BiMnTiO5 [Pbam] by r2SCAN+U -> volume 12.3 Å³ per atom
InNbO2F [P4/mmm] by r2SCAN meta-GGA -> volume 14.1 Å³ per atom
Fe2IrAg4Au5 [P4/mmm] by r2SCAN meta-GGA -> volume 16.3 Å³ per atom
C19H52Br [Pmm2] by r2SCAN+rVV10 -> volume 9.5 Å³ per atom
Hf4ZrAl3C7 [P3m1] by r2SCAN meta-GGA -> volume 12.2 Å³ per atom
NiGeS [P213] by r2SCAN+rVV10 -> volume 14.7 Å³ per atom
Ba3GaN3 [P63/m] by r2SCAN meta-GGA -> volume 22.9 Å³ per atom
AlSiCN [Pmn21] by r2SCAN meta-GGA -> volume 10.4 Å³ per atom
Sc2TeS2 [Immm] by HSE06+D3 -> volume 23.8 Å³ per atom
ScZrAsTe [R3m] by r2SCAN+rVV10 -> volume 22.2 Å³ per atom
Au2Be [I4/mmm] by DFT-LDA -> volume 13.6 Å³ per atom
Tl2Sb2O(PO4)2 [C2/c] by r2SCAN meta-GGA -> volume 18.4 Å³ per atom
Al5C3N [P63/mmc] by r2SCAN meta-GGA -> volume 11.1 Å³ per atom; vs expt.: Al5C3N (P63mc): volume 11.22 Å³/atom (diffraction)
LiHoS2 [Fd-3m] by r2SCAN+rVV10 -> volume 20.0 Å³ per atom
LaCu3Ga4O12 [Im-3] by r2SCAN+U -> volume 9.9 Å³ per atom
Cu3Fe4AuO8 [R-3m] by r2SCAN+U -> volume 11.7 Å³ per atom